Calculations on ilmenite-type MgSiO₃(0001) (9.1 Å film) with DFT-PBEsol yield an ionization energy of 5.2 eV.
With DFT-PBEsol, we obtain for alpha-quartz SiO₂(0001) (space group P3₂21, #154) (7.3 Å film) an ionization energy of 8.5 eV. In experiments on SiO2 (amorphous), the ionisation energy is 9.4 eV.
With revTPSS, we obtain for the (11-20) surface of BaSrF4 (space group R-3m) (6.4 Å film) an ionization energy of 6.2 eV.
Calculations on beta-Si₃N₄(0001) (4.4 Å film) with DFT-PBEsol yield an ionization energy of 5.9 eV.
Calculations on wolframite-type NbScO₄(0 0 1) (space group P2/c, #13) (10.1 Å film) with DFT-PBEsol yield an ionization energy of 6.8 eV.
Calculations on GaLiO₂(0 0 1) (space group I4₁/amd, #141) (10.7 Å film) with DFT-r2SCAN yield an ionization energy of 5.8 eV.
Calculations on 2H-SiC(101̄0) (space group P6₃mc, #186) (8.0 Å film, hydrogen-capped) with PBEsol+D3 yield an ionization energy of 5.0 eV.
With DFT-PBE, we obtain for Si-III(1 1 0) (7.1 Å film, hydrogen-capped) an ionization energy of 4.7 eV.
Calculations on TlBS₃(0 1 0) (space group P2₁/c, #14) (17.6 Å film) with HSE06@PBE yield an ionization energy of 5.3 eV.
With DFT-r2SCAN, we obtain for the (1 1 0) face of rutile (TiO₂) (16.2 Å film) an ionization energy of 7.6 eV. Experimentally, it has an ionisation energy of 8.2 eV ((110) face).
Calculations on an ultrathin sheet of MoSeTe (space group Pm, #6) (1 layer) with optB88-vdW yield an ionization energy of 5.1 eV.
With DFT-PBEsol, we obtain for the neutral aluminum vacancy (V_{Al}) in a sheet of Al₂BN₃ (24-atom cell) an ionization energy of 5.3 eV.